Simulation summary

According to LDA, monoclinic Cu2InGaW4O16 (C2) (remark: doubtful: it includes the strain energy of another functional's geometry) has an enthalpy of formation of -2.16 eV/atom. According to HSE06@PBE, rhombohedral sodium bismuth sulfide (R-3m) has a calculated band gap Eg of 2.13 eV. Experimentally, NaBiS2 (alloy, Fm-3m) has a band gap of 1.4 eV (nanostructure, optical absorption). According to PBEsol, orthorhombic PtNiGe2 (Pmn2_1) has a unit cell dimension a of 3.601 Å, a lattice parameter b of 5.505 Å, a cell length c of 5.959 Å, a D_calc of 11.22 g/cc, a mean nearest-neighbour (NN) spacing of 2.418 Å and a smallest interatomic separation of 2.408 Å. At the PBEsol level, Si substituting for Ge (site 1 of 2) in LiGe (I41/amd) (8.33% Si) shows a unit cell dimension a of 4.004 Å, a cell length c of 22.86 Å, a ⟨d⟩ from the doped site to its 12 NNs of 2.756 Å and a change in cell volume per atom of -0.628 %. At the r²SCAN+rVV10 level, a sulfur substitutional on tellurium (next to 6 Ge) in trigonal Sc2Ge2Te5 (P-3m1) (1 in 20) (remark: doubtful: the reference from which the result counts may be unsound) shows a substitutional energy of -0.13 eV. According to r²SCANh, a neutral oxygen monovacancy (next to 1 Ga and 3 In) in trigonal ScInGa2O6 (P3m1) (30-atom cell) has a calculated max. energy gap near EF of 1.482 eV and a calculated HOMO-LUMO gap of 1.278 eV. According to PBEsol, monoclinic RbK5F6 (C2/m) has a bulk modulus B0 of 32 GPa. According to PBE+D4, the rock salt rubidium hydride(110) surface (Fm-3m) (4.2 Å film) has a γ_surf of 0.29 J/m2. At the PET-OMat-S (machine-learned potential) level, an atomically thin sheet of In6Se3Te2S shows an average in-plane Young's modulus of the sheet of 43.06 N/m. At the PBE+D3(BJ) level, the trigonal Al2GaB3N3P3(10-10) surface (P31m) (14.3 Å film) shows a calculated band gap Eg of 1.42 eV. At the RPBE level, the antifluorite lithium sulphide(110) surface (4.0 Å film) shows a calculated band gap Eg of 4.23 eV. At the PBE+D3(BJ) level, Si substituting for Ga (site 2 of 2) in Ga2AlN3 (R3) (1 in 16) (remark: doubtful: it includes the strain energy of another functional's geometry) shows a substitutional energy of 0.44 eV. According to HSE06@PBE, the trigonal Li3LaCSe(11-20) surface (P3m1) (8.1 Å film) has an IP of 3.60 eV. According to PBE, orthorhombic TiPtSi2 (Pmn2_1) has a N(E) within ~0.4 eV of EF of 0.422 states/eV per atom. According to PBE0@PBE, the alpha-germanium monotelluride(11-20) surface (8.5 Å film) has an electron affinity χ of 3.65 eV. As measured, GeTe (R3m) has an electron affinity of 4.2 eV (2e+20 carriers per cm³, from Al-Al2O3-GeTe junction, tunnelling). According to r²SCAN, a magnesium substitutional on aluminum (site 2 of 4) in kyanite (Al2SiO5) (1 in 8) has a total magnetic moment per cell of 1 Bohr magnetons and a maximum site-projected spin moment of 0.120 Bohr magnetons.